formula & space group & method & atomic volume [Å³ per atom] & lab value \\
\hline
La2S3 & Pnma & PBE & 25.2 & volume 25.78 Å³/atom (diffraction) \\
iron(III) bromide & R$\bar{3}$ & r²SCAN+U & 29.4 & - \\
iron dioxide & P2/c & r2SCAN & 9.3 & FeO2 (P1): volume 14.21 Å³/atom (diffraction) \\
BaIn$_2$As$_2$ & P6$_3$/mmc & r²SCAN+rVV10 & 29.9 & - \\
K$_2$BaPt$_2$ & Ibam & PBE & 39.6 & - \\
La2MgFeO6 & P21/c & PBE & 11.8 & - \\
MgFe$_3$V$_2$O$_8$ & C2/m & r2SCAN & 10.4 & - \\
V$_2$MoO$_6$F$_4$ & P2$_1$ & r²SCAN+rVV10 & 12.5 & - \\
YZrFe$_4$ & F$\bar{4}$3m & r2SCAN & 15.8 & - \\
RbHBrF & Ima2 & r2SCAN & 24.8 & - \\
SrCd$_2$Sb$_2$ & P$\bar{3}$m1 & PBE & 31.4 & volume 30.04 Å³/atom (diffraction) \\
CsAuS & Cmcm & r²SCAN+rVV10 & 32.3 & - \\
SrFe$_2$S$_4$ & I422 & r2SCAN & 22.9 & - \\
CsRbSn$_2$I$_6$ & Imm2 & HSEsol & 45.5 & - \\
NaInS2 & R-3m & r²SCANh & 20.8 & volume 20.76 Å³/atom (diffraction) \\
MnZrO$_3$ & R3c & r2SCAN & 12.1 & - \\
lithium orthotantalate & P6$_3$mc & HSE06 & 11.2 & Li3TaO4 (C2/c): volume 9.43 Å³/atom (293 K, diffraction) \\
Hf$_4$Os$_3$Ir & I4/mmm & r2SCAN & 17.1 & - \\
HfFe$_4$Si$_2$ & Pnnm & r2SCAN & 13.0 & - \\
Sc$_2$Mo$_3$Si & P6$_3$/mmc & PBE & 17.5 & - \\
MnPb$_8$O & P3m1 & r2SCAN & 27.3 & - \\
EuScNbB$_6$ & P6mm & r2SCAN & 10.6 & - \\
orthorhombic barium disilicide & - & r2SCAN & 29.5 & volume 29.03 Å³/atom (diffraction) \\
CoCrO(PO$_4$) & P4$_1$22 & r²SCAN+U & 10.9 & - \\
cesium strontium fluoride & Im$\bar{3}$ & r2SCAN & 21.5 & - \\
MgPt(CN)$_2$ & R$\bar{3}$m & r2SCAN & 12.1 & - \\
Mn$_3$Pt$_2$CuSb$_3$ & Imm2 & r2SCAN & 19.6 & - \\
LiMgGaH6 & P2/c & r2SCAN & 10.1 & - \\
Co3O5(OH) & Pmn21 & r2SCAN & 7.8 & - \\
chromium(II,III) oxide & P$\bar{1}$ & r²SCAN+U & 10.8 & - \\
ZnBe$_5$N$_4$ & P6$_3$mc & r2SCAN & 7.5 & - \\
CsLa$_2$CuSe$_4$ & Cmcm & r2SCAN & 30.5 & volume 29.83 Å³/atom (diffraction) \\